DFT results

Ba3Ga3TaSi2O14 (P321) / HSE06 / computed band-gap energy 5.6 eV
rhodochrosite (manganese(II) carbonate) / r2SCAN+U / computed band-gap energy 4.3 eV
triclinic Ca12Ti11Sn(BO3)24 (P-1) / HSE06 / computed band-gap energy 4.9 eV
monoclinic Cu2MgSiSe2S2 (C2) / HSE06 / computed band-gap energy 2.5 eV
Sr2La2O5 (Cmcm) / HSE06 / computed band-gap energy 4.5 eV
orthorhombic CdGa4Sb4Se (Imm2) / HSE06+D3 / computed band-gap energy 1.0 eV
orthorhombic Ti3NbIr2 (Pmmm) / r2SCAN / computed band-gap energy 0.0 eV
hexagonal Zr5Sn3C (P63/mcm) / PBEsol / computed band-gap energy 0.0 eV
cubic In7AlP8 (F-43m) / DD-r2SCANH with spin-orbit coupling / computed band-gap energy 1.9 eV
In4Se3S (P63/mmc) / DD-RSH-CAM with spin-orbit coupling / computed band-gap energy 1.7 eV
monoclinic Cu2ZrSe3 (C2/m) / HSE06 / computed band-gap energy 1.1 eV
orthorhombic NaLiSe (Pnma) / DD-r2SCANH with spin-orbit coupling / computed band-gap energy 4.5 eV
triclinic Cu2Mo3Se4 (P-1) / r2SCAN / computed band-gap energy 0.0 eV
rhombohedral gallium(II) telluride (R3m) / HSE06+D3 / computed band-gap energy 0.6 eV; vs experimental value: GaTe (C2/m): band gap 1.8 eV (0 K)
hexagonal Lu3Ni8Al (P63/mmc) / r2SCAN / computed band-gap energy 0.0 eV
tetragonal LiCu7In8Te16 (I-4) / HSEsol / computed band-gap energy 1.2 eV
cubic NaLaOsH6 (F-43m) / r2SCAN / computed band-gap energy 2.9 eV
rhombohedral WTe7S16 (R-3m) / HSE06+D3 / computed band-gap energy 0.0 eV
triclinic CuGa7Si8O28 (P1) / HSE06 / computed band-gap energy 2.0 eV
niobium trisulfide-I (P-1) / DD-r2SCANH with spin-orbit coupling / computed band-gap energy 1.1 eV; vs experimental value: band gap 1.0 eV (photoconduction edge)
Cd4TeSeS2 (I-42m) / HSE06 / computed band-gap energy 1.6 eV
cinnabar cadmium telluride / HSE06+D3 / computed band-gap energy 1.1 eV; vs experimental value: CdTe (F-43m): band gap 1.47 eV (direct)
CaZn7Sn8As16 (I-4) / HSEsol / computed band-gap energy 0.7 eV
pyrite-type MgSe2 / r2SCAN+rVV10 / computed band-gap energy 2.1 eV
příbramite (copper antimony diselenide) (Pnma) / HSE06 / computed band-gap energy 1.2 eV; vs experimental value: band gap 1.09 eV (approximate value)
cubic Ti6PdSn (Pm-3) / r2SCAN / computed band-gap energy 0.0 eV
monoclinic Ag2HgSiSe3S (Cm) / HSE06 / computed band-gap energy 1.0 eV
monoclinic bismuth chromite / HSE06 / computed band-gap energy 2.8 eV; vs experimental value: band gap 2.7 eV (approximate value)
YZr4N4 (C2/m) / r2SCAN / computed band-gap energy 0.0 eV
monoclinic Li2ZrO3 (C2/c) / r2SCAN / computed band-gap energy 4.5 eV; vs experimental value: smallest direct gap 5.5 eV (powder, UV-vis diffuse reflectance)
wurtz-stannite Li2CdSnS4 / HSE06+D3 / computed band-gap energy 3.2 eV; vs experimental value: band gap 3.26 eV (orthorhombic)
monoclinic Cu2HgGeTe2Se2 (C2) / HSE06 / computed band-gap energy 0.4 eV